Within DFT (LDA), HSbS2 (C2/m) (remark: doubtful) is found to have a hole mass (harmonic mean over directions) of 0.522 m_e. In the lab, FePt3 (chemically disordered, Fm-3m) shows a magnetic anisotropy constant of 0.006 MJ/m³ (film, uniaxial Ku, disordered by ion irradiation). L12 FePt3 ((001) in-plane biaxial strain of +1.6%, no out-of-plane cell relaxation) was studied in DFT (LDA) (remark: not the ground state; doubtful), where its magnetocrystalline anisotropy (positive for an easy axis) equals -0.130 meV/atom and its magnetocrystalline anisotropy per volume (positive for an easy axis) equals -1.444 MJ/m³. Fe4MnPd3 (P4/mmm) was studied in PET-OMat-S (machine-learned potential), where its volume equals 12.7 Å³ per atom. CsAuSe2 (P4/mbm) (at 1.5 gigapascals) was studied in DFT (r2SCAN), where its theoretical band gap equals 1.02 eV. TiCrIrZn (F-43m) (uniaxial [001] strain of -1%) was studied in r²SCAN-L, where its net moment equals 0.75 μB per atom. Within DFT (r2SCAN), In4N2AsSb (P-4m2) (+1.5% uniaxial strain along [100], other dimensions held) is found to have a theoretical band gap of 0.00 eV. Within r²SCAN+rVV10, La2Cr2CSi2 (I4/mmm) (at 2 gigapascals) is found to have a theoretical band gap of 0.00 eV. Cr2NiSn3 (Cmmm) was studied in DFT-PBEsol, where its lowest optical phonon at the zone centre (negative if imaginary) equals 74.00 cm⁻¹. Within rev-vdW-DF2, TiMo3S2Te6 (P3m1) (at 4.5 GPa) is found to have a density of states within about 0.4 eV of the Fermi level of 0.398 states/eV per atom. Within vdW-DF3-opt1, Ge2CdBi2 (I4/mmm) (remark: doubtful: it includes the strain energy of another functional's geometry) is found to have an energy of formation of 0.19 eV per atom. Measurements on GaCl3 (C2/m) find a volume of 29.31 Å³/atom (diffraction). Within SevenNet-l3i5+D3(BJ) (machine-learned potential), gallium trichloride (P-1) is found to have a volume of 29.1 Å³ per atom. Ca2Co3As4 (P4mm) was studied in DFT (LDA), where its density of states within about 0.2 eV of the Fermi level equals 0.537 states/eV per atom, its spin polarisation near the Fermi level equals 17.76 % and its largest spin moment on one atom equals 0.278 μB. MoMn2Al5 (I4/mmm) (uniaxial [100] strain of -3%) was studied in SCAN+rVV10, where its density of states within about 0.2 eV of the Fermi level equals 0.453 states/eV per atom, its spin polarisation near the Fermi level equals 16.47 % and its largest spin moment on one atom equals 2.762 μB. Within SevenNet-l3i5 (machine-learned potential), Mg3HgZn4S8 (P3m1) is found to have a volume of 22.2 Å³ per atom. Within DFT-PBEsol, AuCu8 (I4/mmm) is found to have a bulk modulus of 170 GPa. Y4SnAsS2 (P2/m) (on the lattice of Y4SnSbS2) was studied in DFT (r2SCAN), where its density of states within about 0.2 eV of the Fermi level equals 0.271 states/eV per atom, its shear modulus (Hill average) equals 43.26 GPa, its Young's modulus (Hill average) equals 105.1 GPa, its Poisson's ratio (Hill average) equals 0.214, its longitudinal speed of sound in a polycrystal equals 4.892 km/s and its transverse speed of sound in a polycrystal equals 2.950 km/s. CaPdS2O (Cmcm) was studied in hybrid DFT (HSE06), where its density of states within about 0.2 eV of the Fermi level equals 0.264 states/eV per atom. MgY2Ag (Amm2) was studied in DFT-PBEsol, where its density of states within about 0.2 eV of the Fermi level equals 1.199 states/eV per atom, its mean Fermi velocity equals 2.403 10⁵ m/s and its energy relative to the P4/mmm structure equals 84.32 meV/atom. Within DFT-PBEsol, Mn2CrIr2CuGa2 (P-4m2) (remark: doubtful) is found to have an energy of formation of -0.20 eV per atom. Zr2Ta3Cr (R-3m) (uniaxial [1-100] strain of +1.2%) was studied in hybrid DFT (HSE06), where its theoretical band gap equals 0.00 eV. Co2Pt2NiAl5 (Amm2) (+2.4% uniaxial strain along [010], other dimensions held) was studied in hybrid DFT (HSE06), where its theoretical band gap equals 0.00 eV. When MnF3 (C2/c) is measured, the volume is 12.55 Å³/atom (diffraction). manganese(III) fluoride (Pm-3m) (AFM, alternating (110) planes) was studied in DFT-PBEsol, where its volume equals 14.1 Å³ per atom. elpasolite Cs2KGaF6 was studied in hybrid DFT (HSE06), where its mean electron mass equals 0.47 electron masses. CuPtCo2O4 (P2/c) (at 6 gigapascals) was studied in DFT-PBEsol, where its theoretical band gap equals 0.00 eV. C3H12GaN (R3m) (at 6 gigapascals) was studied in HSEsol, where its theoretical band gap equals 6.41 eV. CdAl4SbAs3Se (Pm) was studied in DFT (r2SCAN), where its volume equals 25.1 Å³ per atom. Pt2ZnSn4 (R-3m) was studied in DFT (r2SCAN), where its density of states within about 0.2 eV of the Fermi level equals 0.343 states/eV per atom. When Ga0.5In0.5P (alloy, F-43m) is measured, the band gap is 1.98 eV. InGaP2 (R3m) was studied in DFT (r2SCAN), where its theoretical band gap equals 1.17 eV. ScAu2Zn (Fm-3m) was studied in DFT (LDA), where its volume equals 16.5 Å³ per atom. InB6N4As3 (Imm2) (-1.6% biaxial strain in the (010) plane) was studied in DFT-PBEsol, where its density of states within about 0.4 eV of the Fermi level equals 0.081 states/eV per atom, its energy relative to the unstrained cell equals 7.868 meV/atom and its mean in-plane stress, positive in tension equals -7.737 GPa. Within DFT (r2SCAN), SiAs2O7 (P63/m) is found to have a mean electron mass of 0.54 electron masses. SrInAlF6 (P312) (with the lattice vectors of CaInAlF6) was studied in DFT (r2SCAN), where its mean distance to the nearest neighbour equals 1.967 Å and its mean distance from the Sr site to its 6 nearest neighbours equals 2.359 Å.